Computed values

MoTi2C2Si (P-6m2); r2SCAN (remark: doubtful: the average over energy may be far from the value at the Fermi level itself, and can even change the other way); density of electronic states g(E) within roughly 0.4 eV on either side of the Fermi level 0.407 states/eV per atom
Al3PAsSb (Cm); PBEsol; mean bond length between the Al site and its 4 nearest neighbours 2.501 Å
C₂SiTa (P6₃mc), biaxially strained by +3.6% in the (0001) plane; WC; density of electronic states g(E) within roughly 0.2 eV on either side of the Fermi level 0.336 states/eV per atom
LiSe₂Ti (P3̄m1), in the LiTiS₂ lattice; PBEsol; density of electronic states g(E) within roughly 0.2 eV on either side of the Fermi level 0.431 states/eV per atom; mean magnitude of the group velocity on the Fermi surface 4.533 10⁵ m/s; unscreened plasma energy averaged over polarisation directions 4.147 eV; ħω_p,ab 4.633 eV; c-axis Drude plasma frequency 2.945 eV; direction-averaged resistivity scaling figure of merit (ρ0λ) 14.04 10⁻¹⁶ Ω m²
Al₄As₂PSb (Pm), uniaxial strain ε = +0.8% along [001]; GFN1-xTB (tight binding); atomic volume 22.4 A^3/atom
CaCd₂Cl₈Mg (P2/m), sheared by +2.25% between the [010] and [100] axes; PBE+D3(BJ); strain energy 0.659 meV/atom; τ 0.375 GPa
W4Mo (I4/m); rSCAN; density of electronic states g(E) within roughly 0.2 eV on either side of the Fermi level 0.434 states/eV per atom
F₆MnNaV (P4₂nm), biaxially strained by +1% in the (001) plane, cell otherwise fixed; LAK; total magnetic moment per atom 0.78 μ_B/atom
Al₂Ru (Fm3̄m); PET-OMat-S (machine-learned potential) (remark: without LO-TO splitting); highest optical phonon frequency at Γ 309 1/cm
Pt5SSe5Te4 (P3m1), -3% biaxial strain in the (0001) plane, other dimensions held; LDA; density of electronic states g(E) within roughly 0.4 eV on either side of the Fermi level 0.336 states/eV per atom
rock-salt ZrN (Fm-3m), +3% uniaxial strain along [001]; PBE; total density of states (TDOS) at EF 0.352 states/eV per atom; mean magnitude of the group velocity on the Fermi surface 9.645 10⁵ m/s; strain energy 14.61 meV/atom; uniaxial tensile stress (negative in compression) 12.37 GPa
B2 YAu (Pm-3m); WC; density of electronic states g(E) within roughly 0.2 eV on either side of the Fermi level 0.606 states/eV per atom; mean magnitude of the group velocity on the Fermi surface 6.109 10⁵ m/s; unscreened plasma energy averaged over polarisation directions 5.398 eV; direction-averaged resistivity scaling figure of merit (ρ0λ) 11.74 10⁻¹⁶ Ω m²
Ba3HfO5 (I4/mcm); SevenNet-l3i5 (machine-learned potential); G_VRH 28.78 GPa; E_Hill 73.92 GPa; elastic stiffness constant C11 90.68 GPa; elastic stiffness constant C12 24.92 GPa; elastic stiffness constant C13 46.31 GPa; elastic stiffness constant C33 107.2 GPa
SiSn (R3m), biaxially strained by -1.5% in the (0001) plane; SCAN; density of electronic states g(E) within roughly 0.2 eV on either side of the Fermi level 0.130 states/eV per atom
O₆PbSr₂Zr (Fm3̄m); PBEsol (remark: doubtful); hole effective mass mh* harmonically averaged over directions 1.252 m_e
SnTa₃Te₆ (P6₃/mcm); r2SCAN (remark: doubtful: it includes the strain energy of another functional's geometry); ΔEf -0.32 eV atom⁻¹
tantalum disulfide, sheet; PBEsol (remark: without LO-TO splitting); highest optical phonon frequency at Γ 376 1/cm
Na2HCl (R-3m); PBE (remark: without LO-TO splitting); highest optical phonon frequency at Γ 650 1/cm
Br₂Ca₄NSb (I4̄m2), at 4 gigapascals; PBEsol; atomic volume 23.8 A^3/atom
Sc3InAlN5 (Imm2), -1.5% biaxial strain in the (001) plane; PET-OMat-S (machine-learned potential); atomic volume 11.0 A^3/atom
Si₃Sn₇ (Imm2), biaxially strained by -2% in the (001) plane; r2SCAN+SOC; density of electronic states g(E) within roughly 0.2 eV on either side of the Fermi level 0.466 states/eV per atom
AlN₃ScY (P3m1), biaxially strained by -2.4% in the (101̄0) plane; HSE06; theoretical band gap 1.21 eV
CGePb₂ (P6₃mc), uniaxial strain ε = +1.2% along [11̄00]; PBE; unit-cell parameter a 4.143 Å; c lattice constant 14.15 Å; theoretical density 7.950 g cm⁻³; average nearest-neighbor distance ⟨dNN⟩ 2.462 Å; minimum first-shell distance around C 2.342 Å; longest C bond length in the first coordination shell 2.477 Å
MoSe₁₂W₃ (P4mm); PET-MAD-S 1.6 (machine-learned potential) (remark: doubtful: it relaxed to a cell whose proportions differ from the given one's by over 8%); min. optical phonon freq. at Γ (imag. as negative) -38.62 1/cm
InGa2Al2Sb5 (Cm); PET-MAD-S 1.6+D3(BJ) (machine-learned potential) (remark: without LO-TO splitting); highest optical phonon frequency at Γ 322 1/cm
Al₂SSe, sheet; r2SCAN; hole effective mass mh* harmonically averaged over directions 3.397 m_e; mean 2D Young's modulus 81.53 N/m
B1 lead telluride; PBE; atomic volume 35.4 A^3/atom [experimental value: volume = 33.90 Å³/atom (diffraction)]
SnSi7C8 (Pm), +6.75% shear strain between [010] and [001]; PBEsol; hole effective mass mh* harmonically averaged over directions 0.647 m_e
MgPd₂Ti (P4/mmm); r2SCAN (remark: doubtful: the average over energy may be far from the value at the Fermi level itself, and can even change the other way); density of electronic states g(E) within roughly 0.2 eV on either side of the Fermi level 0.824 states/eV per atom
AlBN2 (Amm2), at 1 GPa; rev-vdW-DF2; theoretical minimum direct band gap 3.264 eV
Hf₂KO₆Sc (Amm2), at 10 gigapascals; PBE; hole effective mass mh* harmonically averaged over directions 1.771 m_e
AlGaSb₂ (P4̄m2), biaxially strained by -1% in the (001) plane; PBE; atomic volume 29.8 A^3/atom